First-principles data

* NaLiBi2Se4 (P4mm): HSE06@PBE calculated energy gap 0.5 eV
* W$_{2}$MoO$_{9}$ (Cmmm), +1.5% [001] uniaxial strain, lateral dimensions fixed: BLYP calculated energy gap 0.2 eV
* Li$_{2}$PbGeSe$_{4}$ (I$\bar{4}$): HSE06@PBE calculated energy gap 1.3 eV
* ScAl$_{2}$BN$_{4}$ (Amm2), at the lattice parameters of GaAl$_{2}$BN$_{4}$: LDA (remark: doubtful: the gap is so narrow that the bands may be crossed or inverted) calculated energy gap 0.1 eV
* FePt$_{3}$ (P4/mmm), +0.5% isotropic strain within the (001) plane: GGA-PBEsol calculated energy gap 0.0 eV
* tin carbide (P6$_{3}$mc): GGA-PBEsol calculated energy gap 0.7 eV
* gallium(II) telluride (R3m): LDA (remark: doubtful: the gap is so narrow that the bands may be crossed or inverted) calculated energy gap 0.1 eV [experimental value: GaTe (C2/m): band gap 1.64 eV (single crystal, 295 K, optical absorption)]
* ordered Ge$_{0.3}$Si$_{0.7}$ (Cm), ε_[010] = -2.4%, uniaxial: HSE06@PBE calculated energy gap 0.8 eV [experimental value: Ge0.3Si0.7 (alloy, amorphous): optical gap 1.5 eV (film, hydrogenated amorphous alloy)]
* ordered Sn$_{0.5}$Si$_{0.5}$O$_{2}$ (F$\bar{4}$3m): r²SCAN calculated energy gap 3.8 eV
* ordered Sc$_{0.5}$Al$_{0.5}$N (Cm), at the lattice parameters of InAlN$_{2}$: revTPSS calculated energy gap 3.0 eV
* Ca3SiTe (P3m1), on the lattice of Ca3SiSe: GGA-PBE calculated energy gap 0.5 eV
* CaSi$_{6}$N$_{8}$ (Imm2): HSE06@PBE calculated energy gap 4.5 eV
* ordered Sc$_{0.25}$In$_{0.75}$N (Pm$\bar{3}$m), ε_[111] = -2.4%, uniaxial: PBE0 calculated energy gap 1.8 eV
* Ga$_{5}$SbSe$_{2}$Te$_{7}$ (P3m1): r2SCAN+D3(BJ) calculated energy gap 0.0 eV
* IrPt$_{3}$Si$_{4}$ (Pm), ε_[001] = -1%, uniaxial: GGA-PBE calculated energy gap 0.0 eV
* lithium hexafluorozirconate (P$\bar{3}$1m), +1% (0001) biaxial strain, out-of-plane dimension fixed: PBE0@PBE calculated energy gap 10.3 eV
* tetragonal PTO (P4mm): r²SCAN calculated energy gap 2.0 eV
* Ta$_{2}$ReRu (Fm$\bar{3}$m): vdW-DF-C09 calculated energy gap 0.0 eV
* C$_{3}$Si$_{2}$ (R3m), +1.5% isotropic strain within the (0001) plane: HSEsol calculated energy gap 1.3 eV
* La$_{2}$ScAlO$_{6}$ (P4/mmm): HSEsol calculated energy gap 4.3 eV
* PtNiGeSi (Pm), +1.5% [010] uniaxial strain, lateral dimensions fixed: LDA calculated energy gap 0.0 eV
* lanthanum yttrium oxide (P$\bar{3}$m1), -3% isotropic strain within the (0001) plane: PBE0@PBE calculated energy gap 6.5 eV
* ordered Ge$_{0.25}$Si$_{0.75}$O$_{2}$ (P$\bar{4}$), ε_[100] = +3%, uniaxial: GGA-PBEsol calculated energy gap 5.1 eV
* K$_{2}$Li$_{3}$GaO$_{4}$ (P2$_{1}$/c), +0.8% isotropic strain within the (001) plane: HSE06@PBE calculated energy gap 5.0 eV